Calculations on Sr2PbMnO6 (P-3m1) with GGA-PBEsol (remark: not the ground state) yield an elastic Debye temperature of 301.6 K.
Calculations on ZnTe (P6422) with Stillinger-Weber (force field) (remark: doubtful: it relaxed to a cell whose proportions differ from the given one's by over 8%) yield an elastic Debye temperature of 187.7 K. Measurements on ZnTe (F-43m) find a Debye temperature of 223 K.
Calculations on GaAlSb2 (P2/m) with PET-OMat-S (machine-learned potential) yield an elastic Debye temperature of 245.9 K.
With GGA-PBEsol, we obtain for InGa2P3 (indium gallium phosphide) (P3m1) an elastic Debye temperature of 372.6 K.
Calculations on wurtzite SiGe with LDA yield an elastic Debye temperature of 469.1 K.
Calculations on dhcp Al (initialized in the P63/mmc phase) with r²SCAN yield an elastic Debye temperature of 500.2 K. When Al (Fm-3m) is measured, the Debye temperature is 398 K (calorimetric, fitted to heat capacity curve).
With MACE-MPA-0 (machine-learned potential), we obtain for InGa3AlNAs4 (Cm) an elastic Debye temperature of 294.7 K.
With LDA, we obtain for bct Sn (I4/mmm) an elastic Debye temperature of 142.2 K. In the lab, Sn (I41/amd) shows a Debye temperature of 200 K (low-temperature value).
Calculations on InAlPSb (Pmm2) (at the lattice parameters of InGaPSb) with GGA-PBEsol yield an elastic Debye temperature of 281.6 K.
With GGA-PBE, we obtain for YScGaN3 (P3m1) an elastic Debye temperature of 492.9 K.
With GGA-PBEsol, we obtain for WMoCSi (P3m1) an elastic Debye temperature of 570.6 K.
With GGA-PBE, we obtain for HgZnS2 (mercury zinc sulfide) (P3m1) an elastic Debye temperature of 223.9 K.
Calculations on TaNbN2 (tantalum niobium nitride) (Pmma) with GGA-PBEsol yield an elastic Debye temperature of 649.3 K.
With GGA-PBEsol, we obtain for CsH2PO3Te (Cm) an elastic Debye temperature of 215.2 K.
Calculations on PdRu intermetallic (P4/mmm) (at the lattice parameters of NiRu) with GGA-PBE yield an elastic Debye temperature of 547.6 K.
Calculations on Be2Zn2S3Se (P3m1) with GGA-PBEsol yield an elastic Debye temperature of 426.9 K.
Calculations on alpha-NaOH (Cmcm) with SevenNet-0 (machine-learned potential) yield an elastic Debye temperature of 374.1 K.
With LDA, we obtain for C3Si (P-4m2) an elastic Debye temperature of 1502 K.
With GGA-PBEsol, we obtain for LaLuAl2O6 (P-3m1) an elastic Debye temperature of 472.8 K.
Calculations on LaSc2S4I (P4/mmm) with GGA-PBE yield an elastic Debye temperature of 226.9 K.
Calculations on AlB4N5 (R3m) with GFN1-xTB (tight binding) yield an elastic Debye temperature of 1368 K.
With LDA, we obtain for wurtzite GaN (P63mc) an elastic Debye temperature of 627.2 K. Measurements on GaN (P63mc) find a Debye temperature of 592 K (calorimetric, T→0 limit from published cryogenic heat capacities).
Calculations on Al7As3Sb4 (Cm) with PET-OMAD-S (machine-learned potential) yield an elastic Debye temperature of 307.3 K.
With LDA, we obtain for AlB2N2P (Cm) an elastic Debye temperature of 701.2 K.
With GFN1-xTB (tight binding), we obtain for PbSi4C5 (R3m) an elastic Debye temperature of 673.3 K.
With GGA-PBEsol, we obtain for ZnSnAs2 (zinc tin arsenide) (P-4m2) an elastic Debye temperature of 270.0 K. Experiment gives ZnSnAs2 (chalcopyrite, I-42d) a Debye temperature of 271 K.
With PET-OMat-S (machine-learned potential), we obtain for In3GaAs4 (indium gallium arsenide) (Amm2) an elastic Debye temperature of 245.0 K.
Calculations on Pt2IrIn intermetallic (P4/mmm) with GGA-PBEsol yield an elastic Debye temperature of 303.8 K.
With MACE-MPA-0+D3(BJ) (machine-learned potential), we obtain for InAl2As3 (C222) an elastic Debye temperature of 291.2 K.
Calculations on Ti6AlN7 (titanium aluminum nitride) (C2/m) with GGA-PBE yield an elastic Debye temperature of 929.7 K.
Calculations on SnSiGe2 (Pmm2) with MACE-MPA-0 (machine-learned potential) yield an elastic Debye temperature of 274.7 K.
Calculations on SnSi4Ge5 (I-4m2) with GGA-PBE yield an elastic Debye temperature of 391.1 K.